Simulation summary

crystal & space group & theory & remark & result & measured \\
\hline
AlGa$_{3}$Eu & I4mm, No. 107 & SevenNet-0 (machine-learned potential) & - & C$_{44}$ 9.22 GPa & - \\
Li$_{6}$O$_{2}$ClBr & P4/mmm, No. 123 & MACE-MPA-0 (machine-learned potential) & - & C$_{44}$ 46.33 GPa; Poisson's ratio (Hill) 0.218; v$_{L}$ (polycrystal) 6.609 km/s; polycrystalline shear wave velocity 3.968 km/s; Θ$_{D}$ (elastic) 564.4 K & - \\
TaTi$_{2}$YO$_{8}$ & I-4m2, No. 119 & MACE-MPA-0 (machine-learned potential) & - & C$_{44}$ 8.76 GPa; Poisson's ratio (Hill) 0.408 & - \\
AlBNAs & P-6m2 & PET-MAD-S 1.6+D3(BJ) (machine-learned potential) & - & C$_{44}$ 4.27 GPa; Poisson's ratio (Hill) 0.270 & - \\
PbSi$_{5}$C$_{6}$ & P3m1, No. 156 & PET-OMat-S (machine-learned potential) & - & C$_{44}$ 107.0 GPa; Poisson's ratio (Hill) 0.191; v$_{L}$ (polycrystal) 8.414 km/s; polycrystalline shear wave velocity 5.200 km/s; Θ$_{D}$ (elastic) 752.6 K & - \\
Mo$_{3}$Nb$_{2}$HfN$_{6}$ & P3m1, No. 156 & PET-MAD-S 1.6 (machine-learned potential) & - & C$_{44}$ 247.3 GPa; Poisson's ratio (Hill) 0.241; v$_{L}$ (polycrystal) 7.510 km/s; polycrystalline shear wave velocity 4.388 km/s; Θ$_{D}$ (elastic) 659.5 K & - \\
Cu$_{2}$Co & I4/mmm, No. 139 & PET-OMat-S (machine-learned potential) & - & C$_{44}$ 87.80 GPa; Poisson's ratio (Hill) 0.347; v$_{L}$ (polycrystal) 5.106 km/s; polycrystalline shear wave velocity 2.474 km/s; Θ$_{D}$ (elastic) 366.6 K & - \\
HfCaAs$_{2}$ & R-3m, No. 166 & MACE-MPA-0 (machine-learned potential) & - & C$_{44}$ 60.81 GPa; Poisson's ratio (Hill) 0.221; v$_{L}$ (polycrystal) 4.556 km/s; polycrystalline shear wave velocity 2.725 km/s; Θ$_{D}$ (elastic) 316.2 K & - \\
hexagonal GaP & - & GFN1-xTB (tight binding) & - & C$_{44}$ 32.16 GPa; Poisson's ratio (Hill) 0.262; calculated Vickers hardness (empirical relation) 5.910 GPa; v$_{L}$ (polycrystal) 5.717 km/s; polycrystalline shear wave velocity 3.248 km/s; Θ$_{D}$ (elastic) 380.6 K & GaP (F-43m): Poisson's ratio = 0.31 (single crystal), longitudinal speed of sound = 6.32 km/s (298 K), transverse speed of sound = 3.75 km/s, Debye temperature = 436 K (calorimetric, low-temperature limit); GaP (zincblende, F-43m): Knoop hardness = 964 kgf/mm² \\
Cd$_{7}$S$_{5}$Se$_{2}$ & R3m, No. 160 & PET-MAD-S 1.6+D3(BJ) (machine-learned potential) & - & C$_{44}$ 12.36 GPa & - \\
Ag & Fm-3m, No. 225 & PBEsol & - & C$_{44}$ 53.60 GPa; Drude plasma energy ħω_p averaged over directions 9.207 eV; ρ × λ (directional average) 8.339 10⁻¹⁶ Ω m²; Poisson's ratio (Hill) 0.367; v$_{L}$ (polycrystal) 3.943 km/s; polycrystalline shear wave velocity 1.808 km/s & C44 = 46 GPa (single crystal, 300 K), plasma energy = 9.1 eV (Drude, interband term separate), Poisson's ratio = 0.367 (fcc), longitudinal speed of sound = 3.7 km/s (isotropic material), transverse speed of sound = 1600 m/s \\
Zn$_{2}$Cd$_{2}$S$_{3}$Se & P3m1, No. 156 & Stillinger-Weber (force field) & - & C$_{44}$ 33.15 GPa; Poisson's ratio (Hill) 0.287; v$_{L}$ (polycrystal) 5.049 km/s; polycrystalline shear wave velocity 2.757 km/s; Θ$_{D}$ (elastic) 322.6 K & - \\
ScYN$_{2}$ & P4/mmm, No. 123 & PBEsol & - & C$_{44}$ 141.6 GPa; Poisson's ratio (Hill) 0.198; v$_{L}$ (polycrystal) 8.460 km/s; polycrystalline shear wave velocity 5.192 km/s; Θ$_{D}$ (elastic) 728.7 K & - \\
Ge2Al2Se5 & P-3m1 & LDA & - & C$_{44}$ 13.00 GPa; Poisson's ratio (Hill) 0.292 & - \\
H2FeO2 & P-3m1 & LDA+U & - & C$_{44}$ 31.18 GPa; maximum local spin moment 3.436 μB; Poisson's ratio (Hill) 0.273 & ordered moment = 3.5 μB (for Fe, 10 K, neutron powder diffraction) \\
MnCo4Ni3 & P-4m2 & PET-OMat-S (machine-learned potential) & - & C$_{44}$ 127.3 GPa & - \\
ordered InP$_{0.5}$Sb$_{0.5}$ & P3m1, No. 156 & PBE & - & C$_{44}$ 18.79 GPa & - \\
Ni$_{2}$PtFe & P-3m1, No. 164 & EAM (force field) & - & C$_{44}$ 62.22 GPa; Poisson's ratio (Hill) 0.358; v$_{L}$ (polycrystal) 4.347 km/s; polycrystalline shear wave velocity 2.043 km/s; Θ$_{D}$ (elastic) 300.6 K & - \\
Zn$_{2}$NBr & P3m1, No. 156 & PBE+D3(BJ) & - & C$_{44}$ 3.29 GPa; Poisson's ratio (Hill) 0.349 & - \\
Fe3Co2Ni & P4/mmm & PET-OMat-S (machine-learned potential) & - & C$_{44}$ 111.4 GPa; Poisson's ratio (Hill) 0.359 & - \\
Sn2Si3C5 & R3m & MACE-MPA-0 (machine-learned potential) & - & C$_{44}$ 39.69 GPa; Poisson's ratio (Hill) 0.260; v$_{L}$ (polycrystal) 6.122 km/s; polycrystalline shear wave velocity 3.485 km/s; Θ$_{D}$ (elastic) 484.5 K & - \\
GaInNSb & R3m, No. 160 & PET-OMat-S (machine-learned potential) & - & C$_{44}$ 20.05 GPa & - \\
AgCoW$_{4}$ & R-3m, No. 166 & EAM (force field) & doubtful: it relaxed to a cell whose proportions differ from the given one's by over 8% & C$_{44}$ 46.83 GPa; Poisson's ratio (Hill) 0.380; v$_{L}$ (polycrystal) 4.562 km/s; polycrystalline shear wave velocity 2.008 km/s; Θ$_{D}$ (elastic) 260.8 K & - \\
NbTaRb2O6 & P4/mmm, no. 123 & MACE-MPA-0 (machine-learned potential) & - & C$_{44}$ 102.2 GPa; Poisson's ratio (Hill) 0.227; v$_{L}$ (polycrystal) 6.969 km/s; polycrystalline shear wave velocity 4.143 km/s; Θ$_{D}$ (elastic) 571.3 K & - \\
AlGaCu & R-3m, No. 166 & PET-OMat-S (machine-learned potential) & - & C$_{44}$ 21.45 GPa & - \\
ZrBe$_{12}$ & I4/mmm, No. 139 & PET-OMAD-S (machine-learned potential) & - & C$_{44}$ 108.2 GPa & - \\
SnHfSiGeO$_{8}$ & I-4m2, No. 119 & MACE-MPA-0 (machine-learned potential) & - & C$_{44}$ 60.74 GPa & - \\
Ga$_{2}$YN$_{3}$ & P-3m1, No. 164 & MACE-MPA-0 (machine-learned potential) & - & C$_{44}$ 53.86 GPa; Poisson's ratio (Hill) 0.389; v$_{L}$ (polycrystal) 5.734 km/s; polycrystalline shear wave velocity 2.444 km/s; Θ$_{D}$ (elastic) 366.0 K & - \\
Sn$_{2}$CdMgO$_{6}$ & R3, No. 146 & MACE-MPA-0 (machine-learned potential) & - & C$_{44}$ 42.40 GPa; Poisson's ratio (Hill) 0.316; v$_{L}$ (polycrystal) 5.794 km/s; polycrystalline shear wave velocity 3.008 km/s; Θ$_{D}$ (elastic) 431.8 K & - \\
LaTm & P-6m2, No. 187 & MACE-MPA-0 (machine-learned potential) & - & C$_{44}$ 14.99 GPa; Poisson's ratio (Hill) 0.310; v$_{L}$ (polycrystal) 2.691 km/s; polycrystalline shear wave velocity 1.411 km/s; Θ$_{D}$ (elastic) 145.3 K & - \\
Al$_{2}$NP & R3m, No. 160 & vdW-DF-cx & - & C$_{44}$ 49.87 GPa & - \\
TaTiCSi & R3m, No. 160 & MACE-MPA-0 (machine-learned potential) & - & C$_{44}$ 54.04 GPa; Poisson's ratio (Hill) 0.337; v$_{L}$ (polycrystal) 5.462 km/s; polycrystalline shear wave velocity 2.707 km/s; Θ$_{D}$ (elastic) 379.6 K & - \\